[r²SCAN] MgScZn3 [P21/m, #11], neutral magnesium antisite on the zinc site (Mg_Zn) (3-fold site), 40-atom simulation cell: DOS near EF (about ±0.4 eV) = 0.471 states/eV per atom
[GGA-PBEsol] YSc2 [P-3m1, #164], hafnium substituting for yttrium (Hf_Y), 1 out of 9: DOS near EF (about ±0.4 eV) = 1.633 states/eV per atom
[MACE-MPA-0 (machine-learned potential)] Zr4Ta2SiC4 [C2/m, #12]: Voigt–Reuss–Hill shear modulus = 101.8 GPa, E_VRH = 258.3 GPa, highest Gamma-point phonon wavenumber of the calculated cell = 565.9 cm⁻¹, excess enthalpy over a mechanical mixture of C2/m Zr4Ta2C5 and C2/m Zr4Ta2Si5 = 172.6 meV per atom, ν (Hill average) = 0.269, longitudinal wave velocity of the polycrystalline aggregate = 6.199 km/s
[HSE12s] MgZn2O3 [P-3m1]: calculated energy band gap = 4.23 eV; vs measured: MgZn2O3 (alloy, P63mc): band gap = 3.99 eV (film, optical transmission)
[HSE12] TlSe-type In0.5Ga0.5Te: calculated widest band gap in the vicinity of the Fermi level = 0.362 eV, calculated electronic gap between occupied and empty levels = 0.362 eV
[HSE] Sc5Se4 [I4/m, #87], tellurium substituting for selenium (Te_Se), 1 out of 12: DOS near EF (about ±0.4 eV) = 0.635 states/eV per atom
[r2SCAN+D3(BJ)] FrAsTeO6 [P312, #149], neutral missing oxygen atom (v_O), 27-atom cell, μi = μi(pure element) (remark: doubtful: the cell isn't fully relaxed): defect formation energy = 2.35 eV
[rSCAN] Rb3KSn2I12 [P1, #1] (remark: doubtful: it includes the strain energy of another functional's geometry): excess enthalpy over a mechanical mixture of P21/c K2SnI6 and P21/c Rb2SnI6 = 1.149 meV per atom
[HSE] Ba3Sc2ZrO9 [P-3m1, #164]: E_form = -2.97 eV per atom
[HISS] GdCuO2, slab cut parallel to the (11-20) plane, ~7 Å thick, indexed on the ordered crystal's axes, outermost Gd replaced by Ga: calculated energy band gap = 3.73 eV
[vdW-DF3-opt2] cadmium monoxide [I4/m, #87], (101) slab, 10.4 Å thick film (remark: doubtful: it includes the strain energy of another functional's geometry): surface energy per unit area = 0.58 J/m2; vs measured: CdO (Fm-3m): mean surface energy = 0.5 J/m² (rough surface enthalpy from heat of dissolution of powder, heat of solution calorimetry)
[r²SCAN] Ca2Pt2GaSn3 [Cm, #8]: calculated energy band gap = 0.00 eV
[BLYP] TaTiSi2 [R-3m], (11-20) surface, 5.4 Å film: calculated energy band gap = 0.00 eV
[r²SCAN] Ir7Pt [Fm-3m], neutral Ir vacancy (next to 12 Ir), 32-atom cell: average outward displacement of the defect's nearest neighbors = -0.008 Å, maximum atomic displacement in the host lattice = 0.008 Å
[optB88-vdW] Ta2W2Se7Te [Pm, #6], neutral native selenium interstitial (Se_i), 24-atom cell, μi = μi(pure element) (remark: doubtful: it includes the strain energy of another functional's geometry): defect formation energy = 2.60 eV
[GGA-PBEsol] CsNa2TaSeS3 [Cm, #8]: mean clamped-ion dielectric constant = 4.082, zero-frequency electronic refractive index (directional average) = 2.021